## TeSe3O8 (Pm), -1% uniaxial strain along [010]
rev-vdW-DF2 results
volume: 14.3 Å³/atom

## B6As5Sb (Pm), (100) plane strained biaxially by -1%
GFN1-xTB (tight binding) results
volume: 13.4 Å³/atom

## CaMgSi2P4 (I-4)
PET-MAD-S 1.6+D3(BJ) (machine-learned potential) results
volume: 21.0 Å³/atom

## Nb2Ni (Fmmm), Fmmm order
DFT (r2SCAN) results
volume: 15.4 Å³/atom

## WTi2IrO8 (Cmm2), under uniaxial strain of -0.75% in the [001] direction
PET-OMAD-S (machine-learned potential) results
volume: 10.6 Å³/atom

## Be2Hg2ZnTe5 (I-4m2)
MACE-MPA-0 (machine-learned potential) results
volume: 29.3 Å³/atom

## nickel disulfide (R-3m)
HSE06+D3(BJ) results
remark: doubtful: it relaxed to a cell whose proportions differ from the given one's by over 8%
volume: 17.6 Å³/atom
experimental value: NiS2 (Pa-3): volume = 15.33 Å³/atom (diffraction)

## Fe5Ga (Cmmm)
DFT-PBEsol results
volume: 11.3 Å³/atom

## As4SO7 (P-1), under 6 GPa
rev-vdW-DF2 results
volume: 13.3 Å³/atom

## WTiSSe3 (C2/m), at 1.5 GPa
rev-vdW-DF2 results
volume: 19.9 Å³/atom

## Ti2Ag5 (R-3m), at 3 GPa
PET-OMat-S (machine-learned potential) results
volume: 17.2 Å³/atom

## Mo2SSe3 (P1)
rev-vdW-DF2 results
volume: 20.6 Å³/atom

## ZrWV2C4 (C2/m)
PET-OMat-S (machine-learned potential) results
volume: 10.4 Å³/atom

## MnFe2Al3 (Cmmm), under 4 GPa
WC results
volume: 11.7 Å³/atom

## chalcopyrite cadmium tin phosphide
hybrid DFT (HSE06) results
volume: 25.5 Å³/atom

## CaGaSn (P63/mmc), under 3 GPa
DFT-PBEsol results
volume: 23.4 Å³/atom